Simulation summary

double perovskite barium iron molybdate by mBEEF => V/N 13 Å^3/atom; vs expt.: volume = 13.13 Å³/atom (diffraction)
SnBi2PtO6 (R3) by DFT (PBEsol) => V/N 14 Å^3/atom
Ga2NiMgCa (P4/mmm), under 1.5 GPa pressure by DFT (LDA) => V/N 19 Å^3/atom
VTi3N4 (Cmmm), under biaxial strain of -1.5% in the (001) plane by rMS-RPBEl => V/N 9 Å^3/atom
Re2Y2CSi2 (C2/m), under 3 GPa pressure by DFT (r2SCAN) => V/N 17 Å^3/atom
PbB2ZrO6 (R-3), under 12 GPa pressure by PET-OMAD-S (machine-learned potential) => V/N 11 Å^3/atom
WV2O8 (Cmm2) by MACE-MPA-0 (machine-learned potential) => V/N 13 Å^3/atom
La2AsSb (R-3m) by PET-OMAD-S (machine-learned potential) => V/N 31 Å^3/atom
alpha-KrF2 (I4/mmm), at 0.5 GPa by r2SCAN+D3(BJ) => V/N 17 Å^3/atom
BiOsCa2O6 (R-3), under biaxial strain of -2% in the (0001) plane by DFT (r2SCAN) => V/N 14 Å^3/atom
InAuSr2 (Amm2) by r2SCAN+SOC => V/N 33 Å^3/atom
MnNi6Ga (P4/mmm), -1.6% uniaxial strain along [001] by SevenNet-0 (machine-learned potential) => V/N 11 Å^3/atom